We ran PBEsol on AlSc2BN4 (Pm) (remark: doubtful: the gap is so narrow that the bands may be inverted) and found that its average electron effective mass is 0.53 m0. We ran PBE+D3(BJ) on ReMoS2Te2 (P-6m2) (at 6 GPa) and found that its unit cell dimension a is 3.304 angstrom, its length of lattice vector c is 12.06 angstrom, its ρ is 8.758 g/cm^3, its mean distance to the closest neighbouring atom is 2.531 angstrom, its distance from sulfur to the closest atom in its first coordination shell is 2.387 angstrom and its maximum distance from S to its first-shell neighbors is 2.387 angstrom. We ran PET-OMat-S (machine-learned potential) on PdCu2AuSn2 (I4mm) (remark: without LO-TO splitting) and found that its ω_max(Γ) is 182 cm-1. When HCdOBr (P63mc) (on the lattice of HCdOCl) is calculated with PBE, the lowest zone-centre optic mode frequency (negative when imaginary) is 29.46 cm-1, the one-third of the trace of the high-frequency dielectric tensor is 4.184 and the mean long-wavelength refractive index is 2.046. When ordered Sn0.5Ge0.5 (P63/mmc) is calculated with LDA, the DOS near EF (about ±0.2 eV) is 0.536 states/eV per atom. We ran PBE on B20 MnSi (P213) (-2.4% biaxial strain in the (001) plane) and found that its DOS near EF (about ±0.2 eV) is 0.672 states/eV per atom, its spin polarization ratio near the Fermi energy is -36.76 % and its largest atomic spin magnetic moment is 0.932 μB. Experiment gives unstrained MnSi (B20, P213) an ordered moment of 0.4 μB (for Mn, approximate, low-temperature helical phase). We ran r2SCAN on GaInNSb (R3m) and found that its V/N is 21.7 Å³ per atom. When ordered Cd0.5Zn0.5Te (P-4m2) (-1.2% biaxial strain in the (110) plane) is calculated with PBEsol, the unit cell dimension a is 4.432 angstrom, the length of lattice vector c is 6.239 angstrom, the ρ is 5.869 g/cm^3, the mean distance to the closest neighbouring atom is 2.676 angstrom, the distance from cadmium to the closest atom in its first coordination shell is 2.784 angstrom and the maximum distance from Cd to its first-shell neighbors is 2.784 angstrom. We ran PBEsol on TaTiSi4 (Amm2) and found that its DOS near EF (about ±0.2 eV) is 0.452 states/eV per atom. We ran PBE on δ-MoN (P63mc) (+2% biaxial strain in the (0001) plane, other dimensions held) (remark: doubtful) and found that its strain-induced change in total energy is 16.57 meV atom⁻¹. When TiSiO4 (R-3m) is calculated with MACE-MPA-0 (machine-learned potential), the bulk modulus K is 110 GPa. When ordered Ge0.5Sn0.5O (P4mm) is calculated with HSE06@PBE, the calculated minimum direct energy gap is 2.466 eV. When Al2CoTi (R3m) is calculated with EAM (force field) (remark: doubtful: it relaxed to a cell whose proportions differ from the given one's by over 8%), the G_Hill is 38.13 GPa, the aggregate Young's modulus Y (VRH) is 100.3 GPa, the elastic tensor component C11 is 159.8 GPa, the elastic tensor component C12 is 73.02 GPa, the elastic tensor component C13 is 53.00 GPa and the elastic tensor component C33 is 144.1 GPa. When Ga3P2Sb (P3m1) is calculated with PBE+D3(BJ), the formation energy is -0.23 eV atom⁻¹. When Fe2LuO4 (C2/m) (-2% biaxial strain in the (001) plane) is calculated with PW91, the net spin moment is 0.00 μ_B/atom. In the lab, unstrained Fe2LuO4 (charge-ordered layered rhombohedral-derived, R-3m) shows a saturation moment per atom of 0.4143 μB (magnetisation). We ran r2SCANh on ZnCr2O4 (Fd-3m) (+1.2% biaxial strain in the (001) plane) (remark: not the ground state) and found that its calculated bandgap is 3.60 eV. When MnCd2O4 (Fmmm) is calculated with PBEsol, the largest atomic spin magnetic moment is 2.506 μB. When FeS (P4/nmm) is calculated with LDA (remark: doubtful: it includes the strain energy of another functional's geometry), the E − E(P63/mmc) is -165.7 meV atom⁻¹. When PtZn (P213) is calculated with PBEsol, the DOS near EF (about ±0.2 eV) is 0.403 states/eV per atom. When ordered MoSe0.25Te1.75 (P3m1) (+1% uniaxial strain along [1-100]) is calculated with LDA (remark: doubtful: the gap is so narrow that the bands may be inverted), the harmonic mean of the directional hole effective masses is 1.136 m0. When MoW3S4Te4 (Pm) is calculated with r2SCAN+D3(BJ), the distance from tellurium to the closest atom in its first coordination shell is 2.702 angstrom and the maximum distance from Te to its first-shell neighbors is 2.761 angstrom. We ran r2SCAN on fluorite CaF2 (-1.5% uniaxial strain along [110]) and found that its ρ is 3.219 g/cm^3, its mean distance to the closest neighbouring atom is 2.345 angstrom, its distance from calcium to the closest atom in its first coordination shell is 2.345 angstrom, its maximum distance from Ca to its first-shell neighbors is 2.368 angstrom and its strain averaged over the two transverse directions is 0.476 %. Experimentally, unstrained CaF2 (cubic, Fm-3m) has a density of 3.18 g/cm³ (293 K). We ran r2SCAN on OsCrO6 (P4/mbm) (+1% biaxial strain in the (001) plane) and found that its strain-induced change in total energy is 1.740 meV atom⁻¹ and its half-trace of the in-plane stress tensor (compression negative) is 2.618 GPa. We ran MACE-MPA-0+D3(BJ) (machine-learned potential) on Sc4YN5 (R-3m) (+0.5% uniaxial strain along [0001]) and found that its V/N is 11.9 Å³ per atom. We ran MACE-MPA-0 (machine-learned potential) on NbRh6Ge6 (P6/mmm) and found that its bulk modulus K is 187 GPa. We ran PBEsol on Ba2InPO6 (P4/mmm) and found that its V/N is 13.0 Å³ per atom. When VAsO5 (P-1) is calculated with LDA (remark: doubtful), the average electron effective mass is 5.39 m0. We ran PBEsol on epsilon-Fe (remark: doubtful) and found that its V/N is 9.9 Å³ per atom. In the lab, Fe (Im-3m) shows a volume of 11.64 Å³/atom (10 K, diffraction). We ran PBE0 on TiZrBa2O6 (P4/mmm) and found that its calculated bandgap is 4.51 eV. Experiment gives TiZrBa2O6 (alloy, Pm-3m) a band gap of 3.3 eV (diffuse reflectance). We ran GW (G0W0@PBE) on SnGeTi2O8 (P3) and found that its calculated bandgap is 5.99 eV. When Ti2CSe2 (I4/mmm) (on the lattice of Ti2CS2) is calculated with rev-vdW-DF2, the calculated bandgap is 0.00 eV. We ran PET-OMat-S (machine-learned potential) on BiYNa2Sb (P4/nmm) and found that its formation energy is -0.24 eV atom⁻¹.